Calculated properties

BiAsSeTe2 (R3m)
functional: optB88-vdW
lowest zone-centre optic mode frequency (negative when imaginary): 39.76 1/cm

Ba2SnTiO6 (Amm2), (001) plane strained biaxially by -1%
functional: rigid-ion Morse (force field)
remark: doubtful
strain energy per atom: 2.797 meV per atom
average in-plane stress (tensile positive): -3.391 GPa

YTaS2 (R-3m)
functional: PET-OMAD-S (machine-learned potential)
average volume per atom: 17.5 Å^3/atom

TaNbMoP3 (Amm2), +2% uniaxial strain along [100]
functional: DFT (PBEsol)
DOS within ~0.4 eV of EF: 0.358 states/eV per atom
strain energy per atom: 5.645 meV per atom
uniaxial tensile stress (negative in compression): 6.098 GPa

Ta2Nb2VN5 (C2/m)
functional: PET-OMAD-S (machine-learned potential)
remark: without LO-TO splitting
highest-frequency Γ mode without LO–TO splitting: 652 1/cm

Sc5AlN6 (P-6m2)
functional: WC
E_f: -2.07 eV/atom

Ca (P63/mmc)
functional: DFT (PBEsol)
average volume per atom: 40.7 Å^3/atom
experiment: Ca (Fm-3m): volume 43.34 Å³/atom (diffraction)

Ni4SiGe3 (Pm), (001) plane strained biaxially by +2%
functional: DFT (r2SCAN)
average volume per atom: 13.2 Å^3/atom

In7P4As3 (Cm), (001) plane strained biaxially by +1.2%
functional: PET-MAD-S 1.6 (machine-learned potential)
strain energy per atom: 2.671 meV per atom
average in-plane stress (tensile positive): 1.342 GPa

LiBiS2 (P4/mmm), (001) plane strained biaxially by +0.75%
functional: DFT (PBEsol)
average volume per atom: 21.4 Å^3/atom

ScInN2 (P3m1)
functional: DFT (PBEsol)
electron effective mass: 0.20 mₑ

AuAg3Sn4 (P2/m)
functional: DFT (PBEsol)
calculated density: 9.217 g/cm3
mean nearest-neighbour distance: 2.804 Å
unit-cell parameter a: 5.539 Å
b lattice parameter: 4.375 Å
length of lattice vector c: 7.401 Å
lattice parameter β (conventional cell): 90.04 deg

ScMn6Sn6 (P6/mmm), opposite spins on successive (10-11) layers
functional: DFT (PBEsol)
DOS within ~0.4 eV of EF: 0.920 states/eV per atom
highest spin moment of any atom: 2.715 μB
energy difference ΔE with respect to the ferromagnetically initialised state: 167.3 meV per Mn atom
experiment: ScMn6Sn6 (P6/mmm): ordered moment 2.15 μB (for Mn, roughly, at 2 K, by neutron diffraction)

CdMnTe2 (C2/m)
functional: DFT (LDA)
magnetic moment: 0.00 μB per atom

ZrPtS2Se2, 2D sheet
functional: DFT (PBEsol)
remark: doubtful
EA: 5.21 eV

cubic diamond (carbon)
functional: rev-vdW-DF2
average volume per atom: 5.7 Å^3/atom
experiment: volume 5.67 Å³/atom (323 K, diffraction)

Ge3Si3N8 (P-6), +2% biaxial strain in (0001), no Poisson relaxation
functional: DFT (PBEsol)
calculated energy gap: 2.69 eV

Mg5Hg3 (P6_3/mcm)
functional: revTPSS
remark: doubtful
DOS within ~0.4 eV of EF: 0.311 states/eV per atom

Ti2PtPdSi4 (Pm), under 10 GPa pressure
functional: DFT (PBEsol)
DOS within ~0.2 eV of EF: 0.404 states/eV per atom

Nd2V2O7 (Fd-3m), +1.5% biaxial strain in the (001) plane
functional: PET-OMat-S (machine-learned potential)
strain energy per atom: 5.273 meV per atom
average in-plane stress (tensile positive): 4.418 GPa

Ce2TiO6 (P-3m1), using the Ce2ZrO6 cell parameters
functional: DFT (PBE)
electron effective mass: 8.35 mₑ

CaAl2ZrO6 (P4/mmm)
functional: DFT (PBE)
electron effective mass: 0.61 mₑ

NaAuO (Cmme)
functional: DFT (r2SCAN)
electron effective mass: 0.89 mₑ

Hf2CSi (Pmmn), at 12 GPa
functional: DFT (r2SCAN)
DOS within ~0.2 eV of EF: 0.201 states/eV per atom

Lu4In4AlGaN10 (Pm)
functional: DFT (PBEsol)
calculated density: 9.609 g/cm3
mean nearest-neighbour distance: 2.269 Å
unit-cell parameter a: 5.665 Å
b lattice parameter: 3.269 Å
length of lattice vector c: 13.16 Å
lattice parameter β (conventional cell): 98.25 deg

TiRuO4 (P2_1/c)
functional: DFT (PBEsol)
E_f: -1.93 eV/atom

WAl2 (Fm-3m)
functional: DFT (PBE)
remark: doubtful
DOS within ~0.2 eV of EF: 1.150 states/eV per atom

Sr2HfPbO6 (Amm2)
functional: DFT (PBE)
remark: doubtful: it includes the strain energy of another functional's geometry
E_f: -2.47 eV/atom

Na4AgCl5 (Immm), under uniaxial strain of -1.5% in the [010] direction
functional: HSE06@PBE
calculated Eg (direct): 4.609 eV

MgGeCS (Pmm2)
functional: PET-MAD-S 1.6 (machine-learned potential)
E_f: -0.16 eV/atom

HgCdSSe (R3m)
functional: DFT (PBEsol)
E_f: -0.39 eV/atom

Mg3SeTe2 (P3m1)
functional: PBE+D3(BJ)
average volume per atom: 30.4 Å^3/atom